DFT results

ordered Mg₂Si₀.₅Ge₀.₅O₄ (No. 82); AM05 (remark: doubtful); hole mass (harmonic mean over directions): 4.361 m_e
ZnCd3Te4 (R3m); rev-vdW-DF2; hole mass (harmonic mean over directions): 0.116 m_e
ordered Cs₀.₇₅Na₀.₂₅Au (No. 221); DFT-r2SCAN; hole mass (harmonic mean over directions): 0.481 m_e
BaCdSr₂Te₄ (No. 10); DFT-r2SCAN; hole mass (harmonic mean over directions): 0.361 m_e
LiNa₂Se₃ (No. 8); r2SCAN+D3(BJ)-ATM; hole mass (harmonic mean over directions): 1.171 m_e
Al5P3Se3 (Pmm2); HLE16; hole mass (harmonic mean over directions): 1.257 m_e
ordered AlTe₀.₂₅Se₀.₇₅At (No. 1); TASK (remark: doubtful); hole mass (harmonic mean over directions): 0.728 m_e
Sn2HfSiO8 (C2/m); DFT (LDA); hole mass (harmonic mean over directions): 1.736 m_e
Ba2MgS2Br2 (I4/mmm); DFT-r2SCAN; hole mass (harmonic mean over directions): 0.820 m_e
AlHfIrSr (No. 216); DFT-PBEsol; hole mass (harmonic mean over directions): 0.300 m_e; shear modulus (Hill average): 33.07 GPa; Young's modulus (Hill average): 90.84 GPa; elastic constant C11: 179.3 GPa; elastic constant C12: 89.86 GPa
As₂Cs₂Cu₃K (No. 166); DFT-r2SCAN; hole mass (harmonic mean over directions): 1.209 m_e; highest zone-centre vibration of the computed cell: 282.9 cm⁻¹
Pb₂S₄Si (No. 11); DFT-r2SCAN (remark: doubtful: two programs disagree under PBEsol); hole mass (harmonic mean over directions): 0.674 m_e
Mg6NPAs2 (Fm-3m); DFT-r2SCAN; hole mass (harmonic mean over directions): 0.221 m_e
AgFSeSn (No. 129); N12; hole mass (harmonic mean over directions): 0.416 m_e
ordered AuGaSe₀.₅Te₁.₅ (No. 5); DFT-HSE06 (remark: doubtful: the gap is so narrow that the bands may be inverted); hole mass (harmonic mean over directions): 0.062 m_e
Ca₃F₃P (No. 11); DFT-r2SCAN (remark: doubtful); hole mass (harmonic mean over directions): 1.011 m_e
ordered FrMg₀.₅Zn₀.₅I₃ (No. 164); DFT-PBEsol; hole mass (harmonic mean over directions): 0.884 m_e; shear modulus (Hill average): 4.44 GPa; Young's modulus (Hill average): 11.94 GPa; highest zone-centre vibration of the computed cell: 233.4 cm⁻¹; energy of mixing from FrMgI3 and FrZnI3 in the P63/mmc structure: -0.243 meV/atom; Poisson's ratio (Hill average): 0.344
S₂Sb₂Te (No. 160); vdW-DF2 (remark: doubtful); hole mass (harmonic mean over directions): 0.413 m_e
AgCaSb (No. 216); r2SCAN-L; hole mass (harmonic mean over directions): 0.088 m_e [experiment: AgCaSb (Pnma): hole mass = 0.5 m_e (polycrystal, 323 K, Seebeck and Hall data)]
Na3BiSb2Te6 (C2/m); DFT-r2SCAN (remark: doubtful); hole mass (harmonic mean over directions): 0.517 m_e
AlC₂CsO₆ (No. 148); DFT-r2SCAN (remark: doubtful); hole mass (harmonic mean over directions): 4.188 m_e
Hg₂S₃Se₃Zn₄ (No. 156); vdW-DF3-opt2; hole mass (harmonic mean over directions): 0.138 m_e
BiCuO₂ (No. 194); DFT (LDA) (remark: doubtful: the gap is so narrow that the bands may be inverted); hole mass (harmonic mean over directions): 1.472 m_e
MgSn3O4 (Amm2); HLE17 (remark: doubtful); hole mass (harmonic mean over directions): 1.045 m_e